Calculated properties

| crystal | space group | case | functional | remark | result | measured |
|---|---|---|---|---|---|---|
| MoNb₃N₄ | Pmm2, no. 25 | Sb dopant on a Nb site (Sb_Nb) (site 3 of 3), dopant: Sb, 8.33% | GGA-PBE | - | density of states within about 0.4 eV of the Fermi level 0.283 states/eV per atom | - |
| Hf₂S₃Se | P3m1, no. 156 | neutral Se vacancy (V_Se), 24-site supercell | GGA-PBE | - | net spin moment of the cell 0.000 μB; largest spin moment on one atom 0.000 μB | - |
| cupric oxide (CuO) | P4₂/mmc, no. 131 | (101) surface, t_film = 5.0 Å | rev-vdW-DF2 | doubtful: it includes the strain energy of another functional's geometry | surface energy 0.74 J/m² | - |
| Si₇CGe₆ | Cm, no. 8 | - | DFT-LDA | - | density of states within about 0.4 eV of the Fermi level 0.078 states/eV per atom | - |
| SnSi₂Ge₃ | P3m1, no. 156 | neutral Ge antisite on the Si site (Ge_Si) (site 1 of 2), supercell size: 24 atoms, reference: pure elements | DFT-LDA | doubtful: it includes the strain energy of another functional's geometry | defect formation energy -0.10 eV | - |
| IrWO5 | Amm2 | neutral W vacancy, 28-atom cell, from the pure elements | GGA-PBEsol | doubtful: it includes the strain energy of another functional's geometry | defect formation energy 9.18 eV | - |
| 2H-aluminum nitride | - | (10-10) surface, t_film = 10.8 Å | PBE+D3(BJ) | - | ionization potential 5.71 eV | AlN (P63mc): ionisation energy 9.5 eV (air-exposed epitaxial film, unchanged after sputter and anneal, synchrotron ARUPS) |
| PbGeSe2 | I41/amd | - | rev-vdW-DF2 | - | volume 26.0 Å³ per atom | - |
| zinc-blende boron arsenide | - | - | PBE0@PBE | - | theoretical smallest direct gap 4.760 eV | smallest direct gap 4.12 eV (298 K, ellipsometry) |
| AuAg₃ | - | (111) slab, around 7 angstroms thick, outermost silver swapped out for cadmium | GGA-PBEsol | - | density of states within about 0.2 eV of the Fermi level 0.326 states/eV per atom | - |
| ZnNiAs₂Te₂ | Pmn2₁, no. 31 | (110) surface, t_film = 8.2 Å | GGA-PBEsol | doubtful: the gap is so narrow that the bands may be crossed or inverted | theoretical band gap 0.02 eV | - |
| HfZrO4 | Pmmn | (010) surface, 3.6 Å film | HSE06@PBE | - | ionization potential 7.27 eV | - |
| CoMnLi₂As₂ | P-4m2, no. 115 | Zn dopant on a Li site (Zn_Li), 1/8 substitution | GGA-PBE | doubtful | lattice constant a 3.817 Å; lattice constant c 6.154 Å; mean distance from the doped site to its 9 nearest neighbours 2.739 Å; change in volume per atom -0.673 % | - |
| CrCS | Pmn2₁, no. 31 | - | WC | - | density of states within about 0.4 eV of the Fermi level 0.624 states/eV per atom | - |
| Ga₂TeSe | P6₃mc, no. 186 | 2D slab, N = 2 layers | HSE06@PBE | - | theoretical smallest direct gap 1.657 eV | GaTe0.5Se0.5 (alloy, monoclinic, C2/m): band gap 1.8 eV (nanostructure, photoluminescence) |
| zinc silicon nitride (ZnSiN₂) | R3m, no. 160 | - | PW91 | - | hole mass (harmonic mean over directions) 0.565 m_e | - |
| Ta₃CN₂ | Cm, no. 8 | (010) surface, t_film = 4.4 Å | SevenNet-l3i5 (machine-learned potential) | - | surface energy 2.79 J/m² | - |
| Pt3AuAg | P-1 | - | GGA-PBEsol | - | volume 15.7 Å³ per atom | - |
| Ta2O5 | Cmmm | (110) surface, 3.7 Å film | PBE0@PBE | - | theoretical smallest direct gap 5.478 eV | bulk Ta2O5 (Amm2): band gap 4.0 eV (powder, diffuse reflectance) |
| MoSiC₂ | P3m1, no. 156 | - | MACE-MPA-0 (machine-learned potential) | - | volume 11.7 Å³ per atom | - |
| In2Al2PAs3 | R3m | neutral As vacancy (next to 4 In), 32-atom cell, from the pure elements | GGA-PBE | doubtful: it includes the strain energy of another functional's geometry | defect formation energy 1.79 eV | - |
| NiCo₂Si₆ | P-3m1, no. 164 | (10-10) surface, t_film = 6.5 Å | DFT-LDA | - | density of states within about 0.2 eV of the Fermi level 0.495 states/eV per atom | - |
| In2Si2O7 | C2/m | (110) surface, 5.2 Å film | PET-MAD-S 1.6 (machine-learned potential) | - | surface energy 1.09 J/m² | - |
| diamond-cubic germanium | Fd-3m, no. 227 | (001) surface, film thickness: 7.2 Å, termination: H | r2SCAN meta-GGA | - | electron affinity 3.22 eV | - |
| lanthanum lutetium oxide (LaLuO₃) | P2₁/m, no. 11 | (010) surface, t_film = 5.6 Å | HSE06@PBE | - | ionization potential 5.11 eV | - |
| TiSi | Cmmm | - | revPBE | - | density of states within about 0.2 eV of the Fermi level 0.594 states/eV per atom | - |
| chalcopyrite silver gallium sulfide | I-42d, no. 122 | (110) surface, t_film = 4.1 Å | GGA-PBEsol | - | electron affinity 3.94 eV | - |
| CoRhAl | P3m1 | (11-20) surface, 5.4 Å film | AM05 | - | surface energy 2.40 J/m² | - |
| rutile GeO2 | P42/mnm | (100) surface, 11.2 Å film | PBEsol+D3(BJ) | doubtful: it includes the strain energy of another functional's geometry | surface energy 1.44 J/m² | - |
| AlHfN2F | P-6m2 | (11-20) surface, 6.6 Å film | PBE0@PBE | - | ionization potential 5.41 eV | - |
| Lu₄S₅O | C2, no. 5 | - | MACE-MPA-0+D3(BJ) (machine-learned potential) | - | transverse speed of sound in a polycrystal 2.072 km/s; elastic Debye temperature 251.2 K | - |
| In₇As₆Sb | R3m, no. 160 | - | PET-OMat-S (machine-learned potential) | - | energy of formation -0.21 eV per atom | - |